First-principles data

Crystal  Symmetry  System  Functional  V/N [A^3/atom]  measured
NaSr3Zr4As8O32  P1, triclinic  -  r2SCANh  15.0  -
orthorhombic BiSbSe3  -  -  r2SCAN+D4  28.3  -
Cd8Zn3PtTe12  P1  -  r2SCANh  32.5  -
(NH4)2C4O6N8·2H2O  P-1, triclinic  -  r2SCAN+rVV10  9.0  volume 9.45 Å³/atom (173 K, diffraction)
W32C15O  C2, monoclinic  no spin  r2SCAN  12.5  -
La3Rh6Sb5  Pmmn  -  r2SCAN  21.8  -
Os3RuSm2  P6_3/mmc, hexagonal  -  r2SCAN  18.3  -
brownmillerite-type Co2Ca2O5  Pbcm, orthorhombic  -  r2SCAN+U  11.9  volume 12.01 Å³/atom (300 K, diffraction)
WHfO4  Cmmm, orthorhombic  -  r2SCAN+rVV10  12.0  -
Sr8Ba23RbO32  P4/mmm, tetragonal  -  r2SCAN  20.3  -
Ga24Ge5O48C  P1, triclinic  no spin  r2SCANh  10.7  -
CuPdLa  P-62m, hexagonal  -  r2SCAN  20.9  -
PdMnO4  P2_1/c, monoclinic  -  r2SCAN  9.8  -
GaMnBaF7  C2/c, monoclinic  -  r2SCAN+U  13.3  volume 13.45 Å³/atom (293 K, diffraction)
VMg2N3  Cc, monoclinic  -  r2SCAN  9.9  -
Cu4RbSe3  P4/mmm, tetragonal  -  r2SCAN+rVV10  19.7  -